Crystal	Space group	Case	measured	Functional	Remark	Result
TaTi2C2Si	P-3m1	neutral N interstitial, 48-atom cell	-	r²SCAN	-	average DOS within approximately ±0.4 eV of the Fermi level 0.266 states/eV per atom
Sc$_{3}$AsTe	P2$_{1}$/m	$\mathrm{La_{Sc}}$ defect (12-fold site), 1 in every 18 substituted	-	r²SCAN	-	average DOS within approximately ±0.4 eV of the Fermi level 0.762 states/eV per atom
Ba$_{2}$PdCuAl$_{6}$	R$\bar{3}$m	-	-	HSEsol+SOC	-	average DOS within approximately ±0.4 eV of the Fermi level 0.235 states/eV per atom
KNaPH (11$\bar{2}$0)	P3m1	12.4 Å thin film	-	HISS	-	E$_{vac}$ − E$_{VBM}$ 3.2 eV
Co2CuAl2	R-3m	neutral Cu vacancy, 35-atom cell, from the pure elements	-	r²SCAN	-	ΔE$_{f}$ 1.6 eV
SnSeTe (110)	Pnma	7.8 Å thin film	-	HSEsol	-	average DOS within approximately ±0.2 eV of the Fermi level 0.320 states/eV per atom
IrSbS (100)	Pca2$_{1}$	12.1 Å thin film	-	r²SCAN	-	electron affinity 4.7 eV
Sr$_{2}$YSbO$_{6}$	R$\bar{3}$	-	-	GGA-PBEsol	-	lowest zone-center optical phonon frequency (negative if imaginary) 37.03 1/cm
Cd$_{3}$Zn$_{3}$TeS$_{3}$Se$_{2}$	Cm	-	-	HSE	-	calculated maximum bandgap in the neighbourhood of the Fermi energy 1.719 eV; calculated highest occupied to lowest unoccupied eigenvalue gap 1.719 eV
Cd2Sn2P3As	C2	-	-	GGA-PBEsol	-	polycrystalline shear modulus in the Voigt-Reuss-Hill approximation 28.50 GPa; Young's modulus (Voigt–Reuss–Hill average) 74.14 GPa; Γ-point frequency of the computational cell's topmost phonon branch 330.7 1/cm; VRH Poisson's ratio 0.301; speed of sound (longitudinal, polycrystalline) 4.441 km s⁻¹; v$_{t}$ (polycrystal) 2.371 km s⁻¹
Cd5ZnS3Se3	Cm	neutral Cd vacancy (site 4 of 5), 24-atom cell	-	HSE	-	calculated maximum bandgap in the neighbourhood of the Fermi energy 1.610 eV; calculated highest occupied to lowest unoccupied eigenvalue gap 0.000 eV; net μ$_{spin}$ per cell 2 μ_B; largest local spin magnetic moment μ$_{spin}$ 0.396 μ_B
Zr$_{5}$P$_{2}$S$_{4}$	R$\bar{3}$m	$\mathrm{V_{S}}^{0}$ defect (6-fold site), 33-atom supercell	-	HSE06+D3(BJ)	-	average DOS within approximately ±0.4 eV of the Fermi level 0.356 states/eV per atom
HfTiZrNi$_{4}$Si$_{4}$	Imm2	-	-	vdW-DF-cx	doubtful: it includes the strain energy of another functional's geometry	energy of mixing ΔE$_{mix}$ (reference states: Hf$_{2}$ZrNi$_{4}$Si$_{4}$ and Ti$_{2}$ZrNi$_{4}$Si$_{4}$, both in space group Immm) 4.843 meV/atom
magnesium tin nitride (110)	I$\bar{4}$2d	5.1 Å thin film	bulk MgSnN2 (alloy, Fm-3m): band gap = 2.3 eV	GGA-PBEsol	-	calculated minimum direct energy gap 0.592 eV
Cu$_{2}$InAlTe$_{4}$ (100)	I$\bar{4}$	15.2 Å thin film	-	HSE	-	surface energy 0.6 J/m²
Sr$_{5}$SSe$_{4}$	I4/mmm	-	-	GGA-PBEsol	-	volume 29 Å³/atom